DFT results

We ran r²SCAN+D4 on wurtzite AlN (remark: without LO-TO splitting) and found that its top zone-centre optical mode is 746 cm^-1. Measurements on AlN (F-43m) find a highest zone-centre phonon of 646 cm⁻¹ (film, infrared spectroscopic ellipsometry).
When KRbCo2F6 (Fm-3m, No. 225) is calculated with PET-OMat-S (machine-learned potential) (remark: without LO-TO splitting), the top zone-centre optical mode is 480 cm^-1.
We ran LDA on a 2D form of NbMoSe3Te and found that its DOS near EF (about ±0.2 eV) is 0.603 states/eV per atom.
When Ga (Cmcm, No. 63) is calculated with PET-OMat-S (machine-learned potential), the energy difference ΔE with respect to the Cmce phase is 13.42 meV atom⁻¹.
We ran PET-OMat-S (machine-learned potential) on ordered W0.375Mo0.625N (P3m1, No. 156) and found that its lowest zone-center optical phonon frequency (negative if imaginary) is 55.06 cm^-1.
We ran PBE on AgCuSn (I4mm, No. 107) and found that its cell volume per atom is 18.3 Å^3/atom.
When Cs3RbLi2In2F12 (R3m, No. 160) is calculated with PET-MAD-S 1.6 (machine-learned potential), the lowest zone-center optical phonon frequency (negative if imaginary) is -63.93 cm^-1.
When a sheet of W2SeTe3 (+1.5% uniaxial strain in its plane, at right angles to a shortest lattice vector) is calculated with PBEsol, the calculated bandgap is 1.09 eV.
We ran SevenNet-0 (machine-learned potential) on Sn2GeSi3N8 (Pm, No. 6) (uniaxial strain ε = -2.4% along [001]) and found that its energy relative to the unstrained structure is 2.869 meV atom⁻¹ and its uniaxial stress (tension positive) is -2.738 GPa.
We ran vdW-DF on RhCu3 (Cmme) and found that its formation energy is 0.08 eV/atom.
When Mo2NbN3 (P-6, No. 174) (uniaxial strain ε = +1.5% along [0001]) is calculated with PBEsol, the DOS near EF (about ±0.2 eV) is 0.780 states/eV per atom, the energy relative to the unstrained structure is 3.136 meV atom⁻¹ and the uniaxial stress (tension positive) is 6.594 GPa.
When ReWS2Se2 (P-6m2, No. 187) is calculated with PBE+D3(BJ), the DOS near EF (about ±0.2 eV) is 0.428 states/eV per atom, the electron spin polarization in an energy window around EF is 13.00 % and the highest spin moment of any atom is 0.395 μ_B.
We ran PET-MAD-S 1.6 (machine-learned potential) on Ti4MoC5 (R-3m) and found that its bulk modulus is 250 GPa.
We ran PBEsol on In2Al4NAs5 (P3m1, No. 156) and found that its cell volume per atom is 22.3 Å^3/atom.
We ran AM05 on K2NaBiF6 (P4/mmm, No. 123) and found that its calculated minimum direct band gap is 3.371 eV.
We ran PBE on B2 HgTe and found that its cell volume per atom is 27.6 Å^3/atom. Experiment gives HgTe (F-43m) a volume of 33.70 Å³/atom (diffraction).
When TiWO5 (Amm2) is calculated with PBEsol, the cell volume per atom is 12.9 Å^3/atom.
We ran MACE-MPA-0 (machine-learned potential) on BaSrHf2O6 (P4/mmm, No. 123) (ordered P4/mmm structure with 67% unlike-atom pairs) and found that its cell volume per atom is 14.5 Å^3/atom.
We ran PET-MAD-S 1.6+D3(BJ) (machine-learned potential) on t-HfO2 and found that its bulk modulus is 203 GPa. Measurements on HfO2 (PbCl2 type, Pnma) find a bulk modulus of 340 GPa.
We ran PET-OMAD-S (machine-learned potential) on SiNbN2 (I41/amd, No. 141) and found that its lowest zone-center optical phonon frequency (negative if imaginary) is -418.5 cm^-1.
We ran PBE on CSi3 (C2) and found that its formation energy is 0.39 eV/atom.
When a 2D form of BiSbSe2Te is calculated with PBE0@PBE, the CBM depth below vacuum is 4.34 eV.
We ran r2SCAN on Pb2ZrTiO6 (P4/mmm) (at 6 GPa) and found that its relative volume change is -3.109 %.
When ScGaO3 (P63cm, No. 185) is calculated with r2SCAN, the cell volume per atom is 10.9 Å^3/atom.